We ran EAM (force field) on CoNi4 (C2/m) and found that its volume is 10.9 Å³ per atom.
When rock-salt AlN is calculated with WC, the volume is 8.3 Å³ per atom. Experimentally, AlN (P63mc) has a volume of 10.43 Å³/atom (diffraction).
When MgO is calculated with SevenNet-0 (machine-learned potential), the volume is 9.6 Å³ per atom. Experiment gives it a volume of 9.34 Å³/atom (300 K, diffraction).
When α-quartz-type BeF2 is calculated with r2SCAN, the volume is 10.8 Å³ per atom. Experimentally, BeF2 (P3121) has a volume of 11.21 Å³/atom (100 K, diffraction).
We ran GFN1-xTB (tight binding) on Ge3C2 (Cm, #8) (remark: doubtful: it relaxed to a cell whose proportions differ from the given one's by over 8%) and found that its volume is 14.6 Å³ per atom.
When Fe3Ni (Cmmm, #65) is calculated with PET-OMat-S (machine-learned potential), the volume is 11.4 Å³ per atom.
We ran PBEsol on half-Heusler LiMgP (F-43m) and found that its volume is 17.7 Å³ per atom.
We ran PBE+D3(BJ) on NaSr2O6Cl (Fm-3m, #225) and found that its volume is 11.8 Å³ per atom.